First-principles data

Crystal & Space group & System & Functional & Remark & Result & lab value \\
\hline
Al6 Cu1 Pt2 & No. 139 & (100) facet, 8.3 Å slab & DFT-PBE & - & work function 4.45 eV & - \\
Ruddlesden–Popper KLaTiO₄ & - & (100) facet, 5.7 Å slab & DFT (r2SCAN) & - & electron affinity χ 1.74 eV & - \\
rock-salt scandium nitride & - & - & PET-MAD-S 1.6 (machine-learned potential) & - & compression modulus 202 GPa & bulk modulus 221 GPa (powder, synchrotron XRD in a diamond anvil cell to 53.9 GPa) \\
wurtzite gallium antimonide & No. 186 & (11-20) facet, 8.6 Å slab & revPBE+D3(BJ) & doubtful: it includes the strain energy of another functional's geometry & specific surface energy 0.70 J m-2 & - \\
Al1 B1 N1 P1 & No. 8 & - & PBE+D3(BJ) & - & density of states N(E) averaged over approximately E_F ± 0.2 eV 0.127 states/eV per atom & - \\
BaCO3 & Pnma & (001) surface, 13.3 Å film & PBE+D3 & doubtful: it includes the strain energy of another functional's geometry & specific surface energy 0.67 J m-2 & - \\
3C-silicon carbide & - & (110) facet, H-terminated 13.9 Å slab & DFT-PBE & - & ionization potential (IP) 5.00 eV & - \\
Cs4 Ni1 Pd1 Sb4 & No. 12 & (010) facet, 15.1 Å slab & DFT-PBEsol & doubtful: the cells may differ in a second way, such as a distortion that only some of them made, so their differences needn't come from the stated change & electron affinity χ 2.21 eV & - \\
K1 Sb1 Se2 & No. 13 & Bi_Se defect (site 2 of 2), 1 in every 16 substituted & MACE-MPA-0 (machine-learned potential) & - & substitution energy 1.67 eV & - \\
KMo3S3 & P63/m & (0001) surface, 6.6 Å film & DFT (LDA) & - & nearest-neighbor distance averaged over all atoms 2.504 angstrom; distance between the top and bottom atomic planes of the slab 4.313 angstrom; minimum nearest-neighbour distance 2.403 angstrom & - \\
Ga3AlN2As2 & P3m1 & - & DFT-PBE & - & density of states N(E) averaged over approximately E_F ± 0.4 eV 0.134 states/eV per atom & - \\
As4 Na4 Pd1 Pt1 & No. 12 & - & DFT-PBEsol & doubtful: it includes the strain energy of another functional's geometry & formation energy from the elements -0.39 eV per atom & - \\